Calculated properties

Formula, Space group, Case, observed, Functional, Remark, Result
TiIrSi2, Pmn21, -, -, PET-OMat-S (machine-learned potential), -, bulk modulus K 175 GPa
pyrite-type PdAs2, -, "(001) face, 6.0 Å slab", -, DFT-PBE, doubtful: it includes the strain energy of another functional's geometry, specific surface energy 0.80 J/m^2
ordered Mg0.4Zn0.6Te, Imm2, "(100) face, 8.8 Å slab", -, DFT-PBEsol, -, specific surface energy 0.33 J/m^2
zinc-blende GaN, F-43m, "(110) face, 4.8 Å slab", GaN (P63mc): ionisation energy 7.5 eV (p-type; sum of electron affinity and band gap), DFT-PBE, -, ionization energy 5.56 eV
MoSSe, P63mc, "2D slab, 1 monolayer", -, DFT (LDA), doubtful, ionization energy 5.36 eV
NaNO2, Imm2, "(010) face, 8.1 Å slab", -, DFT-PBE, -, electron affinity 4.44 eV
greenockite (CdS), -, -, volume 25.12 Å³/atom (diffraction), Stillinger-Weber (force field), -, V/N 24.8 Å³/atom
In2TeS2, Imm2, -, -, PET-OMAD-S (machine-learned potential), -, bulk modulus K 24 GPa
MgTiO3, -, "Mg_{Ti}^{0} center in a sheet, 30 atoms per supercell", -, DFT-r2SCAN, -, geometric thickness (center to center of the outermost atoms) 3.040 Å; mean radial shift ⟨Δr⟩ of the defect's first neighbours (negative if inward) 0.095 Å; displacement d_max of the most displaced host atom 0.267 Å
C11b NbSi2, -, "(100) face, 4.9 Å slab", -, MACE-MPA-0 (machine-learned potential), -, specific surface energy 1.99 J/m^2
Ag2CuSn, P21/m, "(010) face, 4.5 Å slab", -, DFT-PBEsol, -, specific surface energy 0.86 J/m^2
BP, -, "(110)-oriented slab, approximately 8 Å thick, with As on the outermost P sites", -, DFT-r2SCAN, -, computed Eg^dir 1.668 eV